Calculated properties

monoclinic Cu2 Mo1 O5 (C2/m)
functional: vdW-DF-C09
total magnetic moment per atom: 0.06 μB/atom

trigonal In4 N3 P1 (P3m1), Vac_P[0] defect, 32-atom host supercell, chemical potentials taken from the elemental phases
functional: PET-OMat-S (machine-learned potential)
defect formation energy: -0.01 eV

tetragonal Ag1 Cu2 Sb1 Te4 (I-42m), I_Te defect, 1 in every 20 substituted
functional: PET-OMAD-S (machine-learned potential)
substitution energy: -0.28 eV

hexagonal B4 Fe1 Nb1 (P6/mmm), Vac_Nb[0] defect, 24 atoms per supercell
functional: MS0
mean density of states in a window of roughly ±0.4 eV centred on E_F: 0.382 states/eV per atom

rhombohedral Al1 Ta6 Ti8(10-11) surface (R-3), t_film = 11.8 Å
functional: DFT (r2SCAN)
surface energy γ: 2.41 J/m^2

orthorhombic Ga5 Ir6 Ni1 (Immm)
functional: DFT-PBEsol
formation energy from the elements: -0.33 eV atom⁻¹

tetragonal Al2 As1 B1 P2(100) surface (I-4m2), t_film = 5.5 Å
functional: PBEsol+D3
remark: doubtful: it includes the strain energy of another functional's geometry
surface energy γ: 1.13 J/m^2

fergusonite LaNbO4, Au_Nb defect, 1 in every 4 substituted
functional: CAM-B3LYP
calculated largest gap near E_F: 6.213 eV
calculated E_LUMO − E_HOMO: 6.213 eV
experiment: LaNbO4 (C2/c): optical gap 4.35 eV (from a fit that allows for excitons, at an unstated temperature, by diffuse reflectance, on a powder)

orthorhombic Ge1 Ru5 Sc6 (Immm)
functional: DFT-PBEsol
lowest optical-branch frequency at the BZ center (negative for an imaginary mode): 88.35 cm-1

cubic Cr1 Ir3(111) surface (Pm-3m), t_film = 6.5 Å
functional: r2SCAN+SOC
mean density of states in a window of roughly ±0.2 eV centred on E_F: 1.064 states/eV per atom
largest local magnetic moment (spin contribution): 3.029 μ_B
largest absolute orbital contribution to an atom's magnetic moment: 0.090 μ_B

pavonite (AgBi3S5), Cd_Bi defect (site 1 of 3), 1 in every 18 substituted
functional: SevenNet-0 (machine-learned potential)
substitution energy: -0.28 eV

InAl9Sb10 (P1), neutral In-on-Al antisite (site 4 of 9), 40-atom cell, from the pure elements
functional: hybrid DFT (HSE06)
remark: doubtful: it includes the strain energy of another functional's geometry
defect formation energy: 0.17 eV

orthorhombic Ba3 Br5 P1 Sr1 (Imm2)
functional: MACE-MPA-0+D3(BJ) (machine-learned potential)
remark: doubtful: the cell and its end members may not have kept one structure
enthalpy of mixing ΔH_mix from the C2/m end members Sr4PBr5 and Ba4PBr5: -13.33 meV per atom

trigonal Al3 As3 In1 Sb1 (P3m1), Sb_As[0] defect (next to 4 Al), 32 atoms per supercell
functional: hybrid DFT (HSE06)
calculated largest gap near E_F: 1.161 eV
calculated E_LUMO − E_HOMO: 1.161 eV

Engel's salt (KMgH9C2O10), Li_i[0] defect, 46-atom host supercell, chemical potentials taken from the elemental phases
functional: DFT (r2SCAN)
defect formation energy: 1.01 eV

tetragonal C1 N1 O2 Sc4 (I4/mmm)
functional: MS2
mean density of states in a window of roughly ±0.4 eV centred on E_F: 0.193 states/eV per atom

rhombohedral As2 Be1 Cs4 (R-3m)
functional: vdW-DF3-opt1
electron effective mass m*: 0.29 m₀

Zn4Al3 (P63/m)
functional: DFT (r2SCAN)
unit-cell edge length a: 7.316 Å
c-axis lattice parameter: 4.609 Å
crystal density: 5.324 g/cc
mean nearest-neighbour (NN) spacing: 2.723 Å
minimum atomic pair distance r_min: 2.718 Å

Ru5Pt2 (Immm), (010) surface, 9.5 Å film
functional: PET-MAD-S 1.6 (machine-learned potential)
surface energy γ: 2.82 J/m^2

Sn4OF6 (P212121), (001) surface, 8.0 Å film
functional: LAK
ionization potential: 5.98 eV

PdSnS (P213), neutral S-on-Pd antisite, 24-atom cell
functional: TPSS
calculated E_LUMO − E_HOMO: 0.151 eV

tetragonal Co1 Ni2 Ru1 Si8 (I4/mmm), Vac_Si[0] defect (site 1 of 2), 24 atoms per supercell
functional: DFT (r2SCAN)
average displacement of first-nearest-neighbor atoms away from the defect site: -0.012 Å
greatest distance moved by any host atom: 0.185 Å

tetragonal Al5 Cu1 Ta2 (P4/mmm), Zn_Cu defect, 1 in every 4 substituted
functional: r2SCAN+rVV10
substitution energy: -0.72 eV

hexagonal Ba1 Ni1 O3 (P63mc), Re_Ni defect, 1 in every 6 substituted
functional: DFT-PBEsol
unit-cell edge length a: 5.625 Å
c-axis lattice parameter: 4.834 Å
average distance from the dopant site to its 6 nearest neighbors: 1.906 Å
per-atom volume change ΔV/V_0: 2.266 %